Simulation summary

| crystal | symmetry | system | functional | result | measured |
|---|---|---|---|---|---|
| Cr2OsO6 | P42/mnm | - | r2SCAN+U | average volume per atom 10.1 Å³/atom | - |
| BeSiF₆ | R-3 | - | GW (G0W0 from r2SCAN) | theoretical band-gap energy 14.26 eV | - |
| V2H | P4/nmm | - | DFT (PBE) | formation energy from the elements -0.14 eV/atom | - |
| Hf₂ZrO₆ | P-62m | - | DFT (r2SCAN) | average volume per atom 9.9 Å³/atom | - |
| Cs₃Ag₃Bi₂ | Cmcm | - | r2SCAN+rVV10 | theoretical band-gap energy 0.65 eV | - |
| Na₂ZnSiS₄ | Pna2₁ | - | HSEsol | theoretical E_g (direct) 4.12 eV; crystallographic density D_x 2.62 g/cc | - |
| TlGaTe₂ | I4/mcm | - | r2SCAN+rVV10 | theoretical band-gap energy 0.67 eV | band gap = 0.84 eV (thermal gap from electrical transport) |
| Sc2NiP2 | P63/mmc | - | DFT (r2SCAN) | magnetization M 0.00 μB/atom | - |
| Zn₃Sn₃As₂P₄ | Cm | - | DFT (r2SCAN) | average volume per atom 23.5 Å³/atom | - |
| MnCl₃ | C2/m | double counting: following, kelvin: 600 | PBEsol+DMFT at 600 K with no U on the anions | smaller of the magnetic-ion shares of the valence and conduction band edge states in DMFT, taken as 0 when no gap exists or a wide band sets it 41 % | - |
| CN | Pnnm | - | DFT (r2SCAN) | crystallographic density D_x 3.51 g/cc; energy above the lowest-energy combination of other phases 404 meV/atom; crystal binding energy relative to isolated atoms 5.81 eV/atom | - |
| enargite-type Cu₃SbS₄ | - | - | HSEsol | theoretical E_g (direct) 0.79 eV; theoretical E_gap with SO coupling 0.79 eV; crystallographic density D_x 4.82 g/cc; energy above the lowest-energy combination of other phases -28 meV/atom | Cu3SbS4 (famatinite, I-42m): band gap = 0.74 eV (298 K), density = 4.687 g/cm³ (298 K, mineral, pycnometric) |
| Zn₃Al₂CrO₈ | C2/m | double counting: following, kelvin: 600 | PBEsol+DMFT at 600 K, paramagnetic | theoretical energy gap of the paramagnetic state from dynamical mean-field theory 0.0 eV; largest dynamically screened local magnetic moment along a single axis in the paramagnetic phase (DMFT) 2.1 Bohr magnetons; largest instantaneous local magnetic moment along one axis from DMFT 2.45 Bohr magnetons | - |
| Y₃RhTe₄ | I-42d | - | r2SCAN+rVV10 | shear modulus μ 34.9 GPa; Young's modulus 90.5 GPa | - |
| ScCuSi | P-62m | - | DFT (PBE) | average volume per atom 15.7 Å³/atom | - |
| Na₃Y₂GaO₆ | C2/m | - | DFT (r2SCAN) | average volume per atom 12.6 Å³/atom | - |
| V₂ReBr₈ | C2/m | - | r2SCAN+U | crystallographic density D_x 5.00 g/cc; energy above the lowest-energy combination of other phases 70 meV/atom | - |
| Cs₂SrPb | Fm-3m | - | r2SCAN+rVV10 | average volume per atom 49.6 Å³/atom | - |
| Li5Ni8Al5O18 | C2/m | - | r2SCAN+U | largest local moment 1.65 Bohr magnetons; saturation magnetization 0.00 T; ferromagnetic stabilization energy relative to the lowest competing magnetic order -114 meV per magnetic atom | - |
| Cs₂CaYBr₆ | R3m | - | hybrid DFT (HSE06) | theoretical E_g (direct) 1.35 eV | - |
| Li₃CrF₆ | R-3 | - | r2SCAN+U | crystallographic density D_x 3.11 g/cc; energy above the lowest-energy combination of other phases 17 meV/atom | - |
| AgInS2 | R-3m | - | hybrid DFT (HSE06) | theoretical E_g (direct) 1.04 eV; crystallographic density D_x 5.93 g/cc; energy above the lowest-energy combination of other phases 92 meV/atom | AgInS2 (chalcopyrite, I-42d): band gap = 1.87 eV (direct), density = 5 g/cm³ (X-ray) |
| Mg₅Au₆Sn₉ | R3m | - | DFT (r2SCAN) | magnetization M 0.00 μB/atom | - |
| Ac₂CoNpO₇ | Imma | - | DFT (r2SCAN) | largest local moment 2.53 Bohr magnetons; saturation magnetization 0.00 T | - |